Compound  Space group  System  Method  Remark  Result  observed
1T-VSe$_{2}$  P-3m1  -  r2SCAN+rVV10  the magnetic order is undecided  net magnetization 0.36 Bohr magnetons per atom  -
BeSiB$_{2}$P$_{4}$  I-4  -  G0W0 from r2SCAN  -  calculated min. direct gap (G0W0, incl. SOC) 1.93 eV; calculated ΔE$_{g}$ (direct minus fundamental, SOC-corrected G0W0) 0.01 eV  -
KSr$_{2}$Hg$_{2}$V$_{3}$O$_{12}$  I4$_{1}$/acd  -  r2SCAN  -  net magnetization 0.00 Bohr magnetons per atom  -
LaBiO$_{2}$Te  Cmcm  -  r2SCAN+rVV10  -  net magnetization 0.00 Bohr magnetons per atom  -
Ga$_{2}$PSe  P-3m1  wavelength: 430, thickness: 400, diameter: 20, bias: 0.8, gap: HSE06, bands: semilocal  a photodiode's simulation (drift-diffusion, with HSE06's gap and AMSET on r2SCAN's bands)  -  photodetector bandwidth 40.92 GHz; quantum efficiency η at λ = 430 nm 99 %; bandwidth-efficiency product (BEP) 40.58 GHz; saturation current density J$_{sat}$ 7583.0 A/cm²  -
GeTe  P2$_{1}$3  -  r2SCAN+rVV10  -  V/N 27.3 Å3/atom  GeTe (Fm-3m): volume = 26.81 Å³/atom (diffraction)
KCdInSe$_{3}$  Cc  -  r2SCAN+rVV10  -  calculated density 4.64 g cm⁻³; energy relative to competing phases 1 meV per atom; cohesion energy 3.15 eV/atom  -
MgIn2  P4/nmm  -  r2SCAN+rVV10  -  calculated density 5.83 g cm⁻³; energy relative to competing phases 67 meV per atom; cohesion energy 2.41 eV/atom; total DOS at the Fermi energy 0.43 per eV per atom  -